* GeSiO4 (space group P2_1, monoclinic): mBJ hole mass (harmonic mean over directions) 3.759 m_e
* Zn3S2Se (space group Cm, monoclinic): vdW-DF2 hole mass (harmonic mean over directions) 0.327 m_e
* HfSn2SiO8 (space group P2/m): optB88-vdW hole mass (harmonic mean over directions) 1.906 m_e
* AlGa3SbP3 (space group R3m, rhombohedral): GGA-PBE hole mass (harmonic mean over directions) 0.164 m_e
* 3R-tungsten disulfide (space group R3m, rhombohedral), +2% uniaxial strain along [0001], other dimensions held: GFN1-xTB (tight binding) hole mass (harmonic mean over directions) 0.680 m_e, energy relative to the unstrained cell 1.427 meV/atom, uniaxial stress, positive in tension 1.258 GPa [expt.: WS2 (single layer, P63/mmc): hole mass = 0.39 m_e (monolayer, film, 300 K, parabolic fit of ARPES bands)]
* lanthanum lutetium oxide (space group R-3c, rhombohedral): GGA-PBEsol hole mass (harmonic mean over directions) 0.907 m_e
* Sn3S2Se4 (space group P3m1, trigonal), +1.5% uniaxial strain along [1-100], other dimensions held: r2SCAN+D3(BJ) hole mass (harmonic mean over directions) 0.653 m_e, energy relative to the unstrained cell 1.947 meV/atom, uniaxial stress, positive in tension 1.697 GPa
* GaAl2As3 (space group Imm2): optB88-vdW hole mass (harmonic mean over directions) 0.187 m_e
* AgBiCl4, freestanding sheet, +1% uniaxial strain along a shortest lattice vector: GGA-PBEsol (remark: doubtful) hole mass (harmonic mean over directions) 1.351 m_e
* Cd4S3Te (space group Amm2), +3% biaxial strain in the (010) plane: GGA-PBE hole mass (harmonic mean over directions) 0.191 m_e, mean in-plane stress, positive in tension 2.223 GPa
* cuprite (cuprous oxide): GGA-PBEsol hole mass (harmonic mean over directions) 0.346 m_e [expt.: hole mass = 0.58 m_e (cuprite)]
* Si2N2O (space group Cmc21), +1% biaxial strain in the (100) plane: r2SCAN meta-GGA hole mass (harmonic mean over directions) 2.356 m_e
* GeSn2ZnO4 (space group Imm2), at 3 GPa: rev-vdW-DF2 hole mass (harmonic mean over directions) 0.991 m_e
* Pb2HfTiS6 (space group Pmm2, orthorhombic), at 2 GPa: GGA-PBEsol hole mass (harmonic mean over directions) 0.626 m_e
* Ge2HfTiO6 (space group Fm-3m, cubic): AM05 (remark: doubtful) hole mass (harmonic mean over directions) 1.542 m_e
* ScBN2 (space group Pmm2, orthorhombic): TPSS hole mass (harmonic mean over directions) 1.130 m_e
* monoclinic cadmium orthotellurate, -1% biaxial strain in the (001) plane: GGA-PBEsol (remark: doubtful) hole mass (harmonic mean over directions) 2.362 m_e
* Ta3NbO10 (space group Pm, monoclinic), at 10 GPa: GGA-PBEsol hole mass (harmonic mean over directions) 1.911 m_e
* CuAu-ordered AlGaN2: TASK hole mass (harmonic mean over directions) 0.532 m_e
* wurtzite mercury sulfide (space group P6_3mc, hexagonal): mBJ hole mass (harmonic mean over directions) 0.259 m_e
* Mg4SnGeSi2N8 (space group P1), +2% uniaxial strain along [001]: GGA-PBEsol hole mass (harmonic mean over directions) 1.716 m_e, energy relative to the unstrained cell 2.591 meV/atom, uniaxial stress, positive in tension 3.508 GPa
* CsKSnCl6 (space group P4_2/mmc, tetragonal): GGA-PBEsol (remark: doubtful) hole mass (harmonic mean over directions) 1.496 m_e
* Ba2ZrSnO6 (space group Fm-3m, cubic): GGA-PBEsol (remark: doubtful) hole mass (harmonic mean over directions) 1.178 m_e
* HgBe7Te8 (space group Pm, monoclinic): GGA-PBEsol hole mass (harmonic mean over directions) 0.302 m_e